K2SnBr6 (I4/m), with the lattice vectors of K2GeBr6 / DFT-PBEsol / photon energy at which the absorption coefficient reaches 10 μm⁻¹: 2.367 eV / R(589 nm): 17.81 % / real refractive index (589 nm): 2.416 / k at 589 nm: 0.300 / real refractive index (193 nm): 2.130 / k at 193 nm: 1.243
CdPo (F-43m) / PET-MAD-S 1.6 (machine-learned potential) / average volume per atom: 38 Å3/atom; vs experimental value: volume = 37.01 Å³/atom (diffraction)
W2MoS4Te2 (P3m1) / rev-vdW-DF2 / lattice constant a: 3.277 Å / lattice parameter c: 20.14 Å / crystallographic density D_x: 7.509 g/cm3 / nearest-neighbor distance averaged over all atoms: 2.525 Å
SrIn2SnO6 (R-3) / hybrid DFT (HSE06) / theoretical E_gap: 3.9 eV
TiSe5 (Cmcm) / r2SCAN+D3(BJ) / average volume per atom: 24 Å3/atom
Ti3Te4 (C2/m), under 4.5 GPa / PET-OMat-S (machine-learned potential) / average volume per atom: 23 Å3/atom
GaAl6NAs6 (Cm), [100] axis strained by +2.4%, remaining dimensions unchanged / DFT (r2SCAN) / electron effective mass m*: 0.15 m0
Ni2Co7 (Immm), under biaxial strain of -1% in the (100) plane / DFT-PBEsol / average DOS within approximately ±0.2 eV of the Fermi level: 1.058 states/eV per atom / spin polarization ratio near the Fermi energy: -71.09 % / maximum local spin moment: 1.676 μB / strain energy per atom: 3.199 meV per atom / mean in-plane normal stress in the tension-positive convention: -4.973 GPa